A substitutional W impurity at the Ta site in Ta2O5 (ditantalum pentoxide) [Cmmm, #65] (1 of 8 replaced) was studied in rSCAN, where its calculated widest gap near the Fermi level equals 2.346 eV and its calculated gap between filled and empty levels equals 0.000 eV. In the lab, undoped Ta2O5 (Amm2) shows a band gap of 4.0 eV (powder, diffuse reflectance).
Within DFT (PBE), TiW4 [R-3m, #166] is found to have a density of states within about 0.2 eV of the Fermi level of 0.458 states/eV per atom.